Computed values

CrAu2 intermetallic (Fmmm) / MS-B86bl / volume: 16.3 Å³/atom
AgSeO3 (P21/m), +4.5% biaxial strain parallel to (001) / DFT (PBEsol) / volume: 12.9 Å³/atom
ZnInAsSe (R3m), -1% biaxial strain parallel to (0001) / TM / volume: 25.1 Å³/atom
Mo2Ag2Cu (I4mm), +2.4% uniaxial strain along [001] / HISS / volume: 15.2 Å³/atom
8H-SiC (P63mc), +1.5% uniaxial strain parallel to [0001] / r2SCAN meta-GGA / volume: 10.5 Å³/atom; vs lab value: unstrained SiC (8-layer polytype, P63mc): volume 10.34 Å³/atom (diffraction)
stannite Ag2ZnSnS4, +1.5% biaxial strain parallel to (001) / optB86b-vdW / volume: 23.1 Å³/atom
quaternary Heusler MnCoNiSn (F-43m), +1% biaxial strain parallel to (001) / HSE06 hybrid DFT / volume: 14.2 Å³/atom
Na2SiTeO6 (R3) / r²SCAN+D3(BJ) / volume: 11.2 Å³/atom
K5H4Br (Immm) / PBEsol+D3 / volume: 25.1 Å³/atom
LuAl intermetallic (Pm-3m), +1.6% uniaxial strain parallel to [001] / SCAN+rVV10 / volume: 20.7 Å³/atom
Ag (Fm-3m) / SG4 / volume: 16.7 Å³/atom; vs lab value: volume 16.87 Å³/atom (diffraction)
LaTi2Zn (P4/mmm) / AM05 / volume: 19.3 Å³/atom
Ca8N2Bi2TeSe (Amm2) / r2SCAN meta-GGA / volume: 25.9 Å³/atom
Hf3Rh2Cu intermetallic (P4/mmm) / r2SCAN meta-GGA / volume: 17.0 Å³/atom
Ni3InSn2 intermetallic (P6/mmm), +1.5% biaxial strain parallel to (0001) / vdW-DF-cx / volume: 17.7 Å³/atom
Cu2ScAlO4 (R-3m), 1 + 1 superlattice / r2SCAN meta-GGA / volume: 11.4 Å³/atom